First-principles data

1. SrCaAuSb (F-43m): GGA-PBEsol formation energy from the elements -0.90 eV atom⁻¹
2. HfGeO₄ (Pmmm): DFT-LDA hole effective mass mh* harmonically averaged over directions 2.003 m_e
3. Pd₃Ag₂AuO₆ (P2/m): HSE06 hybrid DFT DOS within ~0.4 eV of EF 0.239 states/eV per atom, highest Γ-point phonon frequency of the simulation cell 634.3 cm^-1, energy relative to the composition-weighted average of PdAgO₂ and PdAuO₂ in their Pmmm forms -57.55 meV per atom
4. Ga4NAs2Sb (I-4): SevenNet-l3i5+D3(BJ) (machine-learned potential) formation energy from the elements -0.11 eV atom⁻¹
5. chalcopyrite AgGaSe₂ (I-42d), +0.8% uniaxial strain along [110]: r2SCAN meta-GGA (remark: without LO-TO splitting) top zone-centre optical mode 241 cm^-1; vs measured: unstrained AgGaSe2 (I-42d): highest zone-centre phonon 252.1 cm⁻¹ (polarised infrared spectroscopy)
6. Al₂Cu (Pmmm): r2SCAN meta-GGA density 4.564 g/cm^3; vs measured: Al2Cu (θ, I4/mcm): density 4.36 g/cm³
7. LuCoH₆ (R-3m), +2.25% biaxial strain in the (0001) plane, other dimensions held: DD-RSH-CAM calculated Eg 3.17 eV
8. LaPtAsF (P4/nmm): GGA-PBEsol C33 164.6 GPa, C44 63.14 GPa, Poisson's ratio (Hill) 0.314, longitudinal wave speed cL in a polycrystal 4.255 km s⁻¹, vt (polycrystal) 2.217 km s⁻¹, elastic-constant Debye temperature TD 284.4 K